## KWB3O8 (P1)
hybrid DFT (HSE06) results
calculated least direct gap: 4.57 eV

## NaCd(NO2)3 (R3)
DFT (r2SCAN) results
calculated least direct gap: 2.73 eV

## LiRhF4 (P2/c)
hybrid DFT (HSE06) results
calculated least direct gap: 3.95 eV

## AsSeI (P2_1/c)
hybrid DFT (HSE06) results
calculated least direct gap: 2.12 eV

## Er3GaS6 (Cmc2_1)
hybrid DFT (HSE06) results
remark: 4f levels left out
calculated least direct gap: 3.10 eV
measured: band gap = 3.08 eV (powder, optical absorption edge)

## LiGa2SbO6 (R3)
hybrid DFT (HSE06) results
calculated least direct gap: 4.43 eV

## α-Zn3P2 (P42/nmc)
DFT (r2SCAN) results
calculated least direct gap: 0.68 eV
measured: band gap = 1.51 eV (300 K)

## Te3Cl2 (C222_1)
hybrid DFT (HSE06) results
calculated least direct gap: 1.01 eV
measured: Te3Cl2 (P21/c): optical gap = 1.3 eV (powder, diffuse reflectance)

## rock-salt PbSe (Fm-3m)
optB88-vdW results
calculated least direct gap: 0.44 eV
measured: smallest direct gap = 0.29 eV (rocksalt, 300 K)

## Na2Ti3O7 (P2_1/m)
hybrid DFT (HSE06) results
calculated least direct gap: 4.87 eV
measured: optical gap = 3.7 eV (pristine, undoped, UV-vis diffuse reflectance)

## NaSbO2 (C2/c)
hybrid DFT (HSE06) results
calculated least direct gap: 2.72 eV
density: 4.47 g/cm³
energy above competing phases: 19 meV/atom

## scheelite-type NaTcO4
hybrid DFT (HSE06) results
calculated least direct gap: 4.11 eV